With PBEsol, we obtain for InPdLa in P-62m a volume of 23.3 Å3/atom.
With PBEsol, we obtain for AlIn3N2As2 in Cm a volume of 19.5 Å3/atom.
Calculations on ULi2N2 in P-3m1 with PBEsol yield a volume of 11.3 Å3/atom.
Calculations on La2NiZnO6 in R-3 with r²SCAN yield a volume of 11.5 Å3/atom.
Calculations on SnScLaSrO6 in R3 with r²SCAN yield a volume of 13.4 Å3/atom.
With PBEsol, we obtain for cotunnite-type MnF2 in Pnma (remark: not the ground state) a volume of 10.9 Å3/atom. As measured, MnF2 (P42/mnm) has a volume of 13.10 Å³/atom (diffraction).
Calculations on Al2CoPd6 in Fmmm with PBEsol yield a volume of 13.9 Å3/atom.
With PET-MAD-S 1.6 (machine-learned potential), we obtain for V3SiC in Cmcm a volume of 11.5 Å3/atom.
Calculations on GaAlSr6O2 in Fm-3m with PBEsol yield a volume of 26.4 Å3/atom.
Calculations on Cu4Mg4ScCa in P-1 with HSE06 yield a volume of 20.4 Å3/atom.
Calculations on InPd6Zr in P4/mmm with PET-OMat-S (machine-learned potential) yield a volume of 16.4 Å3/atom.
Calculations on RbKSe2O8F2 in P1 with PBEsol yield a volume of 16.9 Å3/atom.
Calculations on Ti5Se2S2 in C2/m with r²SCAN yield a volume of 17.3 Å3/atom.
Calculations on PbBa2F6 in Immm with r²SCAN yield a volume of 18.9 Å3/atom.
Calculations on Ba3RhC3N3 in P63/m with PET-OMat-S (machine-learned potential) yield a volume of 22.3 Å3/atom.
With PBEsol, we obtain for Mo3WP6SbAs in Cm a volume of 15.5 Å3/atom.
Calculations on ZrTiN2 in C2/m with PET-OMAD-S (machine-learned potential) yield a volume of 10.6 Å3/atom.
With HSE06, we obtain for Bi2Mn2Ca in P21/m (remark: not the ground state) a volume of 28.0 Å3/atom.
Calculations on Sn2V in P6422 with PBEsol yield a volume of 19.1 Å3/atom. In experiments on Sn2V (Fddd), the volume is 20.24 Å³/atom (diffraction).
Calculations on Pd3PtLa4 in Pmm2 with HSE06 yield a volume of 25.7 Å3/atom.
With PET-MAD-S 1.6+D3(BJ) (machine-learned potential), we obtain for NbSe2H in R3m a volume of 16.6 Å3/atom.
With r²SCAN, we obtain for RhIr4 in I4/m a volume of 14.1 Å3/atom.
Calculations on ordered W0.25Mo0.75C in Pmn21 with PBEsol yield a volume of 10.2 Å3/atom.
Calculations on Pb3SnCa2Eu in C2/c with MACE-MPA-0 (machine-learned potential) yield a volume of 32.8 Å3/atom.